Computed values

gamma-Si3N4 (Fd-3m), +3% biaxial strain in the (111) plane by TM → volume 8.7 Å³/atom; vs observed: unstrained Si3N4 (P63/m): volume 10.40 Å³/atom (295 K, diffraction)
GeBr4 (C2/c), at 8 GPa by rVV10 → volume 24.8 Å³/atom; vs observed: GeBr4 (P21/c) at ambient pressure: volume 34.68 Å³/atom (93 K, diffraction)
rhombohedral NdMgPO (R-3m, no. 166), -0.8% biaxial strain in the (11-20) plane by PBEsol → volume 18.1 Å³/atom
trigonal BaIrRhO6 (P312, no. 149), at 4 GPa by r2SCAN → volume 14.3 Å³/atom
PbF4 (C2/c) by HSE06+D3 → volume 12.8 Å³/atom; vs observed: PbF4 (I4/mmm): volume 14.48 Å³/atom (diffraction)
monoclinic NbMoW5 (Cm, no. 8), -3% biaxial strain in the (001) plane by PBEsol (remark: doubtful: it relaxed to a cell whose proportions differ from the given one's by over 8%) → volume 15.4 Å³/atom
trigonal ZrSnS2Se2 (P3m1, no. 156), -1.2% biaxial strain in the (0001) plane by PET-MAD-S 1.6+D3(BJ) (machine-learned potential) → volume 24.0 Å³/atom
cubic TiIr2Al (Fm-3m, no. 225) by HSE06 → volume 14.2 Å³/atom
Sr2MgAl3 (Cm) by PBEsol → volume 26.0 Å³/atom; vs observed: Sr2MgAl3 (P63/mmc): volume 29.69 Å³/atom (293 K, diffraction)
tetragonal CaPt2AlSn (P4/nmm, no. 129), +1% uniaxial strain along [110] by r2SCAN → volume 20.3 Å³/atom
monoclinic Fe3CoPt4 (C2/m, no. 12) by EAM (force field) → volume 12.8 Å³/atom
trigonal Hf3B2N (P-3m1, no. 164), -1.2% uniaxial strain along [0001] by r2SCAN → volume 13.0 Å³/atom
tetragonal Cu3BiSe4 (I-42m, no. 121) by LDA → volume 22.1 Å³/atom
monoclinic HfZrTi2Si8 (Pm, no. 6) by PBEsol → volume 15.1 Å³/atom
trigonal WTi2S2Se4 (P3m1, no. 156), -3% biaxial strain in the (0001) plane by PET-OMat-S+D3(BJ) (machine-learned potential) → volume 19.4 Å³/atom
tetragonal Fe6SiGe (P4/mmm, no. 123), spins ferromagnetic by PBEsol → volume 10.9 Å³/atom
B2 NiTi (Pm-3m, no. 221), at 8 GPa by TPSS → volume 12.7 Å³/atom; vs observed: NiTi (P21/m) at ambient pressure: volume 13.69 Å³/atom (diffraction)
tetragonal MgGeTe2 (P4/mmm, no. 123) by r2SCAN+rVV10 → volume 26.2 Å³/atom
rhombohedral H4MnSb3NS6 (R3, no. 146) by PET-OMat-S (machine-learned potential) → volume 19.7 Å³/atom
triclinic RbSeO4F (P-1, no. 2) by PBEsol → volume 17.4 Å³/atom
cubic neon (Ne) (Fm-3m, no. 225), at 4 GPa by rVV10 (remark: doubtful: two programs disagree under rVV10) → volume 13.1 Å³/atom
SnO2 (I-42d) by PBEsol → volume 22.0 Å³/atom; vs observed: SnO2 (P42/mnm): volume 11.91 Å³/atom (diffraction)
orthorhombic R-13 (CClF3) (Cmc2_1, no. 36), at 1.5 GPa by LDA → volume 12.7 Å³/atom
monoclinic C20H14S2 (P2_1/c, no. 14) by rVV10 → volume 9.8 Å³/atom; vs observed: volume 10.11 Å³/atom (93 K, diffraction)